Task: estimate the PBEsol result for Y₃Ni₃C₂ (#115).
Answer: mean linear thermal expansion at 300 K in the full quasi-harmonic approximation by PBEsol 8.9 10⁻⁶/K and share of the other modes' expansion at 300 K that stiffening modes cancel, by PBEsol 1 %

Task: estimate the HSE06 result for SrTiGeO5 (P21/c).
Answer: calculated band gap 4.59 eV

Task: estimate the HSE06 result for Ba3Te2O9 (P63/mmc).
Answer: calculated band gap 4.71 eV

Task: estimate the HSE06 result for CaSnP2Se6 (P-1).
Answer: calculated least direct gap 2.33 eV

Q: What does HSE06+D3 give for InSb₂S₄Cl (#12)?
A: The volume is 23.1 Å³ per atom.
Experimentally, InSb2S4Cl (C2/m) has a volume of 24.32 Å³/atom (293 K, diffraction).

Task: estimate the r2SCAN result for NaSbF₆ (#148) (remark: without LO-TO splitting).
Answer: highest zone-center phonon frequency 647 cm⁻¹

Task: estimate the r2SCAN result for Sr₃InN (#221).
Answer: calculated band gap 0.00 eV

Q: What does evGW0 from r2SCAN give for NaVO3 (P21/m)?
A: The least direct gap by evGW0 is 6.20 eV.
In experiments on NaVO3 (C2/c), the band gap is 3.1 eV (powder, 295 K, diffuse reflectance).